Simulation summary

Calculations on HfZrS2Se2 in Cm (+0.75% uniaxial strain along [001]) with GW (G₀W₀@PBE) yield a calculated bandgap energy of 1.21 eV.
Calculations on hexagonal Ti (titanium) in P6/mmm ((10-10) plane strained biaxially by +3%, remaining dimensions unchanged) with r2SCAN yield a lowest q = 0 optical phonon frequency ν_opt (minus sign if imaginary) of 120.0 cm-1.
Calculations on cristobalite-type BPO4 in I-4 (+2.25% biaxial strain in the (001) plane) with AM05 yield a V/N of 11.3 A^3/atom. When unstrained BPO4 (I-4) is measured, the volume is 10.38 Å³/atom (diffraction).
With r2SCAN, we obtain for NaCdBO3 in C2/c a V/N of 11.8 A^3/atom.
With PBEsol, we obtain for hexagonal HfSiC₂ in P6₃mc a V/N of 12.9 A^3/atom.
With PBE, we obtain for Nb4Pd3P8 in P-4m2 (at 9 GPa) an a of 3.538 Å, a c lattice constant of 17.55 Å, a D_calc of 7.098 g/cm3, a mean nearest-neighbour distance of 2.477 Å, a shortest P–X distance (X in the first shell) of 2.348 Å and a longest P bond length in the first coordination shell of 2.658 Å.
With HSEsol, we obtain for rhombohedral ordered Ga₀.₈In₀.₂N in R-3m a calculated minimum direct band gap of 2.134 eV. Measurements on Ga0.8In0.2N (alloy, P63mc) find a band gap of 2.58 eV (film, 51 nm, band-edge photoluminescence peak).
Calculations on SnZn3O4 in P3m1 with MACE-MPA-0 (machine-learned potential) yield a V/N of 13.8 A^3/atom.
Calculations on 1T-palladium diselenide in P-3m1 with r²SCAN+rVV10 yield a density of states N(E) averaged over approximately E_F ± 0.2 eV of 0.382 states/eV per atom and an average Fermi velocity of 5.357 10⁵ m/s.
With PBE, we obtain for tetragonal MgCaNH in I-4m2 a calculated bandgap energy of 1.38 eV.
Calculations on Li2Ag in P6/mmm with PBEsol yield a V/N of 15.6 A^3/atom.
With PBEsol, we obtain for GdB12 in Fm-3m (-1% uniaxial strain along [110]) a calculated bandgap energy of 0.00 eV.
With PBE+D4, we obtain for bcc caesium a density of states N(E) averaged over approximately E_F ± 0.2 eV of 1.277 states/eV per atom and an average Fermi velocity of 5.373 10⁵ m/s.
With PET-MAD-S 1.6 (machine-learned potential), we obtain for InN in F-43m (-2.4% biaxial strain in the (001) plane) a strain energy per atom of 7.585 meV per atom and a half-trace of the in-plane stress tensor (compression negative) of -3.405 GPa.
With PET-OMAD-S (machine-learned potential), we obtain for tetragonal ordered Mg₀.₂Cd₀.₈Se in I-4m2 (+2% strain along [110], no Poisson relaxation) a strain energy per atom of 2.082 meV per atom and a σ_uniaxial (tensile > 0) of 1.195 GPa.
With MACE-MPA-0 (machine-learned potential), we obtain for monoclinic Sn₂BiKO₆ in C2/m a bulk modulus of 76 GPa.
With AM05, we obtain for MnP-type IrSi in Pnma a density of states N(E) averaged over approximately E_F ± 0.4 eV of 0.387 states/eV per atom.
Calculations on rhombohedral HfTiCN in R3m with r2SCAN yield a D_calc of 9.562 g/cm3, a mean nearest-neighbour distance of 2.202 Å, an a of 3.145 Å, a c lattice constant of 15.35 Å and a mean distance d_avg of the 6 nearest atoms from the Hf site of 2.249 Å.
Calculations on PbSbO3 in Pm-3m with PBEsol yield a formation energy of -1.17 eV/atom.
With BLYP, we obtain for Hf3Ti5N8 in P4/mmm (remark: doubtful: it includes the strain energy of another functional's geometry) a total energy with respect to the Pmmm-ordered phase of 1.750 meV per atom.
Calculations on orthorhombic AgGd₂SiP in Cmc2₁ with PBE+U yield a V/N of 23.1 A^3/atom.
Calculations on monoclinic CrBr₂ (chromium dibromide) in C2/m (pressure: 1.5 GPa) with PBEsol0 (remark: not the ground state) yield a calculated bandgap energy of 3.15 eV.
With r2SCAN, we obtain for orthorhombic GeSiCSn in Pmm2 a density of states N(E) averaged over approximately E_F ± 0.2 eV of 0.241 states/eV per atom and an average Fermi velocity of 8.861 10⁵ m/s.
With r2SCAN, we obtain for cubic CSiO₄ in F-43m a lowest q = 0 optical phonon frequency ν_opt (minus sign if imaginary) of -222.0 cm-1.
Calculations on MgCdZn2O4 in P3m1 with PBE yield a formation energy of -1.60 eV/atom.
Calculations on orthorhombic ordered Ba₀.₅Sr₀.₅ZrO₃ in Amm2 ((001) in-plane biaxial strain of +3%) with rigid-ion Morse (force field) (remark: doubtful) yield a V/N of 15.1 A^3/atom.
Calculations on tetragonal PbSnGe₂ in P-4m2 (-3% uniaxial deformation along [001]) with PBE (remark: doubtful: it includes the strain energy of another functional's geometry) yield a strain energy per atom of 8.373 meV per atom.
Calculations on Sn2SiGeO8 in P1 (+0.8% biaxial strain in the (010) plane) with PBE0 yield a calculated bandgap energy of 5.01 eV.
With PBE, we obtain for orthorhombic Al₃Rh₂Pt in Cmmm a formation energy of -1.03 eV/atom.
Calculations on cubic ZrPbSr₂O₆ in Fm-3m (pressure: 7.5 GPa) with PBEsol (remark: doubtful) yield an orientationally averaged effective hole mass (harmonic average) of 0.655 m_e.
Calculations on orthorhombic AlCu₂Co in Immm with PBEsol yield a formation energy of -0.14 eV/atom.
Calculations on Ti4Co7Ge6 in Im-3m (at 6 GPa) with PBEsol yield a V/N of 12.4 A^3/atom.